First-principles data

PBE0@PBE gives the (100) surface of GaAl3N4 in Pmn21 (4.7 Å film) an electron affinity of 2.9 eV.
LDA gives a two-dimensional crystal of SnSSe in P21/m, monoclinic (1L nanosheet) an electron affinity of 5.5 eV.
r2SCAN predicts that the (1 1 0) surface of zinc-blende HgS (d_slab = 10.4 Å) has an electron affinity of 5.0 eV.
PBE gives the (1 1 0) surface of zinc-blende Si0.5Sn0.5 (hydrogen-terminated film, 6.4 Å thick) an electron affinity of 3.4 eV.
PBE+rVV10L gives the (0 0 1) surface of reidite (ZrSiO4) in I41/a, tetragonal (d_slab = 8.0 Å) an electron affinity of 3.4 eV.
HSE06 gives the (0 0 1) surface of B1 CdS (d_slab = 8.1 Å) an electron affinity of 4.7 eV. When CdS (P63mc) is measured, the electron affinity is 4.8 eV (single crystal, photoemission).
TPSS predicts that a sheet of Sn3PtS2Se6 (remark: doubtful) has an electron affinity of 4.9 eV.
r2SCAN+D4 gives a sheet of AlCl3 in C2/m (3 layers) an electron affinity of 2.2 eV.
HSE06@PBE predicts that the (10-10) surface of WZ AlAs (d_slab = 3.5 Å) has an electron affinity of 2.8 eV. When AlAs (F-43m) is measured, the electron affinity is 3.5 eV (approximate value).
LDA predicts that the (010) surface of GeSc2SeTe3 in Imm2 (5.7 Å film) has an electron affinity of 4.5 eV.
LDA gives a two-dimensional crystal of BN in Fmm2, orthorhombic (5 layers thick) an electron affinity of 2.0 eV. When BN (cubic, F-43m) is measured, the electron affinity is -0.3 eV.
PBE predicts that the (1 1 0) surface of ZnO in F-43m, cubic (d_slab = 4.9 Å) has an electron affinity of 4.4 eV. When ZnO (wurtzite, P63mc) is measured, the electron affinity is 4.35 eV.